With hybrid DFT (HSE06), we obtain for the (10-10) facet of CdZn2S3 (cadmium zinc sulfide) (space group P31m, no. 157) (5.8 Å slab) an ionization potential of 6.63 eV.

Calculations on AuCuSeS3 (space group P21/m, no. 11) with MS0 (remark: doubtful: it includes the strain energy of another functional's geometry) yield a formation energy of -0.05 eV per atom.

With DFT (r2SCAN), we obtain for a neutral selenium-on-platinum antisite defect (site 3 of 5) in ordered PtSe1.8Te0.2 (space group P3m1, no. 156) (60-atom supercell) a density of states within about 0.4 eV of the Fermi level of 0.234 states/eV per atom.

With hybrid DFT (HSE06), we obtain for a neutral silver-on-scandium antisite defect (4-fold site) in Sc6AgTe2 (scandium silver telluride) (space group P-62m, no. 189) (27-atom supercell) a density of states within about 0.4 eV of the Fermi level of 0.685 states/eV per atom.

With DFT (r2SCAN), we obtain for zinc-site copper in ordered Mg0.25Hg0.25Zn0.5Se (space group I-42m, no. 121) (1 out of 8) a substitution energy of 1.81 eV.

With r²SCAN+rVV10, we obtain for the La-Y-Ni compound La2YNi (space group P4mm, no. 99) a volume of 28.1 Å³ per atom.

With SevenNet-l3i5 (machine-learned potential), we obtain for the Nb-Pt compound NbPt8 (space group I4/mmm, no. 139) (remark: without LO-TO splitting) a highest zone-center phonon frequency of 206 cm⁻¹.

With r²SCAN+rVV10, we obtain for Ga2Te5 (space group I4/m) a computed widest gap near the Fermi level of 1.278 eV and a computed gap between filled and empty levels of 1.278 eV. Measurements on Ga2Te5 (I4/m) find a smallest direct gap of 1.36 eV (film, optical absorption corrected for scattering).